Calculated properties

1. hexagonal Cu<sub>5</sub>Ni<sub>4</sub>Co (space group P-6m2), (0001) plane strained biaxially by +3%: PBE total magnetic moment per atom 0.19 Bohr magnetons per atom
2. B1 MgO: SevenNet-0 (machine-learned potential) mean atomic volume 9.6 Å³/atom; vs lab value: volume = 9.33 Å³/atom (298 K, diffraction)